Simulation summary

compound & symmetry & functional & least direct gap by evGW0 [eV] & lab value \\
\hline
ScTeBr & #59 & evGW0 from PBE & 2.05 & - \\
MgGeN2 & Pmc21 & evGW0 from r²SCAN & 4.12 & MgGeN2 (Pna21): band gap = 4.28 eV (film, optical transmittance) \\
BaMgH2F2 & Cmc21 & evGW0 from r²SCAN & 5.69 & - \\
BaZnOTe & R3m & evGW0 from PBE & 3.41 & - \\
Ba2PCl & #166 & evGW0 from PBE & 2.34 & - \\
Zn4MgSrP4 & #12 & evGW0 from PBE & 1.53 & - \\
Li2MgSnTe4 & I-42m & evGW0 from r²SCAN & 2.53 & - \\
Ca2PBr & #166 & evGW0 from r²SCAN & 3.26 & - \\
delafossite AgRhO2 & R-3m & evGW0 from PBE & 1.42 & - \\
AuRb4Cl3 & #123 & evGW0 from PBE & 4.61 & - \\
KAlW2O8 & P-3m1 & evGW0 from r²SCAN & 7.97 & - \\
VMg2N3 & #36 & evGW0 from r²SCAN & 4.05 & - \\